the mercury zinc telluride HgZn2Te3 [Imm2, #44] was studied in LDA, where its aggregate shear-wave velocity VS equals 1.799 km/s and its Debye temperature from elastic wave velocities equals 194.4 K.
Experiment gives PbO2 (P42/mnm) a volume of 13.88 Å³/atom (diffraction). Within HISS, rutile lead dioxide is found to have a volume per atom of 13.4 Å^3/atom.